First-principles data

Compound	Symmetry	Case	Method	Remark	Result	experiment
PtS2	P-3m1	+3% uniaxial strain along [1-100], other dimensions held	GFN1-xTB (tight binding)	without LO-TO splitting	top optical phonon 316 cm-1	PtS2 (P-3m1): highest zone-centre phonon = 343 cm⁻¹ (film, Raman)
TaRb2Cl6	Fm-3m, cubic	-	DFT (PBE)	-	density 3.419 g/cm³; mean distance to the nearest neighbour 2.694 Å; lattice constant a 10.31 Å; mean distance from the Ta site to its 6 nearest neighbours 2.420 Å	a = 10.069 Å (cubic K2PtCl6-type, 300 K, powder XRD)
CoFeSr2O6	P4/mmm, tetragonal	-	DFT (PBEsol)	-	density of states within about 0.2 eV of the Fermi level 0.366 states/eV per atom; spin polarisation near the Fermi level -55.62 %; largest spin moment on one atom 2.699 μB	-
triclinic WCuO4	-	-	hybrid DFT (HSE06)	-	theoretical band gap 2.81 eV	band gap = 2.3 eV (triclinic, wolframite-related, 300 K, optical absorption)
PbSi3C3Sn	R3m, rhombohedral	-	DFT (PBE)	-	theoretical band gap 0.00 eV	-
CsCl-type TiRu	-	-	RPBE	-	volume 14.9 Å³/atom	volume = 14.47 Å³/atom (diffraction)
CoWHf	Fmmm, orthorhombic	(100) biaxial strain, ε = +1.5%	DFT (PBE)	-	density of states within about 0.2 eV of the Fermi level 0.806 states/eV per atom	-
Bi2S3	Pnma, orthorhombic	-	PBE+D3(BJ)	-	lattice constant a 11.12 Å; lattice constant b 3.976 Å; lattice constant c 10.95 Å; density 7.049 g/cm³; mean distance to the nearest neighbour 2.687 Å; shortest distance from Bi to its first shell of neighbours 2.643 Å	a = 11.269, b = 3.972, c = 11.129 Å (diffraction, on the paper's own axes), density = 6.624 g/cm³ (bismuthinite, native mineral, specific gravity)
Ni2CoPtGe2Si2	Pm, monoclinic	-	DFT (PBE)	-	density of states within about 0.2 eV of the Fermi level 0.309 states/eV per atom	-
BVO4	I-4, tetragonal	under uniaxial strain of +0.8% in the [110] direction	vdW-DF	doubtful	hole mass (harmonic mean over directions) 2.736 m_e	-
TiTaO4	Cmmm, orthorhombic	in the unit cell of TaNbO4	DFT (LDA)	-	density of states within about 0.2 eV of the Fermi level 0.496 states/eV per atom	-
Pt3Pd3CoMn	Pmm2, orthorhombic	-	RPBE	-	density of states within about 0.2 eV of the Fermi level 1.083 states/eV per atom; spin polarisation near the Fermi level -36.88 %; largest spin moment on one atom 3.940 μB	-